First-principles data

Task: estimate the DFT (LDA) result for the neutral Cl vacancy (3-fold site) in Cs<sub>2</sub>NaCl<sub>3</sub> (space group #164) (24-atom supercell) (remark: doubtful: the moment doesn't fit the electron count, so bands are partly filled on this k-mesh).
Answer: net spin moment of the cell 0.888 μB and largest spin moment on one atom 0.015 μB

Task: estimate the DFT-HSE06 result for GaAlN2 (space group R-3m).
Answer: calculated band gap 3.5 eV

Q: What does PBEsol+D3 give for a (100)-oriented BaS<sub>2</sub> surface (space group #65) (4.3 Å thin film)?
A: The calculated band gap is 1.7 eV.
Experimentally, BaS2 (C2/c) has a band gap of 2.72 eV (nanostructure, diffuse reflectance).

Task: estimate the DFT (LDA) result for Na substituting for Ba in BaTiO3 (space group Amm2) (under +1% of biaxial strain in the (001) plane, 1 in 6).
Answer: lattice constant a 3.974 Å, lattice constant b 5.662 Å, lattice constant c 5.531 Å, mean distance from the doped site to its 12 nearest neighbours 2.816 Å and change in volume per atom -0.985 %

Q: What does MACE-MPA-0 (machine-learned potential) give for NbNO (space group #12)?
A: The formation energy is -1.7 eV/atom.

Q: What does vdW-DF-C09 give for the (10-10) surface of HfN (space group P63/mmc) (5.4 Å film)?
A: The work function is 3.4 eV.
Measurements on HfN (Fm-3m) find a work function of 3.7 eV.

Q: What does DFT-PBE give for SiGe<sub>3</sub>O<sub>8</sub> (space group #156)?
A: The formation energy is -1.8 eV/atom.

Task: estimate the PBE+D3(BJ) result for a sheet of HgSiCSe (space group #160) (2-layer).
Answer: work function 4.0 eV

Q: What does PBE+D3 give for a (11-20)-oriented Hg<sub>2</sub>SSe surface (space group #156) (8.5 Å thin film)?
A: The ionization energy is 5.6 eV.

Task: estimate the r2SCAN+rVV10 result for a neutral O interstitial in alpha-Si3N4 (space group P31c) (28-atom cell, N-rich) (remark: doubtful: it includes the strain energy of another functional's geometry).
Answer: formation energy 1.3 eV

Q: What does DFT (LDA) give for a (110) film of PdAu (slab thickness ca. 10 Å, Miller indices {100} referred to the underlying cubic lattice) (remark: doubtful)?
A: The density of states within about 0.2 eV of the Fermi level is 0.865 states/eV per atom.

Q: What does DFT-PBE give for a (11-20)-oriented AlBN<sub>2</sub> surface (space group #156) (7.2 Å thin film)?
A: The electron affinity is 2.5 eV.